Simulation summary

Calculations on magnesium orthovanadate (space group Cmce) (+0.5% isotropic strain within the (100) plane) with PBEsol yield a total (electronic + ionic) dielectric constant of 9.5. In experiments on unstrained Mg3V2O8 (Cmce), the static permittivity is 9.59 (polycrystal, microwave measurement at 13.69 GHz).
Calculations on AgPN2 (space group I-42d) (under 16 GPa pressure) with BLYP yield a total (electronic + ionic) dielectric constant of 10.9.
Calculations on MgBeGe2P4 (space group I-4) (-1.2% isotropic strain within the (001) plane) with r2SCAN yield a total (electronic + ionic) dielectric constant of 11.0.
With r2SCAN, we obtain for MgCdZn2S4 (space group Cm) (+2.4% biaxial strain in the (001) plane) a total (electronic + ionic) dielectric constant of 8.4.
With PBEsol, we obtain for BaMg2As2O8 (space group R-3) a total (electronic + ionic) dielectric constant of 11.9.
With r²SCAN+D3(BJ)-ATM, we obtain for Al2WO6 (space group P-31m) (-3.6% biaxial strain in the (0001) plane, other dimensions held) a total (electronic + ionic) dielectric constant of 17.7.
Calculations on Sc2PbSnO6 (space group R3) with SG4 yield a total (electronic + ionic) dielectric constant of 23.0.
With r2SCAN, we obtain for calcium metatantalate (space group C2/m) a total (electronic + ionic) dielectric constant of 12.8. When CaTa2O6 (phase not stated) is measured, the static permittivity is 21.2 (microwave dielectric ceramic).
With r2SCAN, we obtain for MgTlInCl4 (space group Cm) a total (electronic + ionic) dielectric constant of 16.6.
With r²SCAN+D3(BJ)-ATM, we obtain for Sr2CaF6 (space group Immm) a total (electronic + ionic) dielectric constant of 6.9.
With PBEsol, we obtain for AgCNS (space group R3m) (ε_[1-100] = +1.5%, uniaxial) a total (electronic + ionic) dielectric constant of 5.7.
Calculations on CuNbO3 (space group C2/m) (-1.5% isotropic strain within the (100) plane) with PBEsol (remark: doubtful) yield a total (electronic + ionic) dielectric constant of 19.6.
Calculations on Ca3Ga2O6 (space group I4/mmm) (under 3 GPa pressure) with r²SCAN+D3(BJ)-ATM yield a total (electronic + ionic) dielectric constant of 26.5.
Calculations on FrBe2BO3F2 (space group R32) with r2SCAN yield a total (electronic + ionic) dielectric constant of 5.1.
Calculations on zincblende zinc selenide (space group F-43m) with PBEsol (remark: doubtful) yield a total (electronic + ionic) dielectric constant of 10.3. When it is measured, the static permittivity is 9.2 (zincblende).
With r2SCAN, we obtain for Na2Au2Ba2Te3Se (space group P1) a total (electronic + ionic) dielectric constant of 10.9.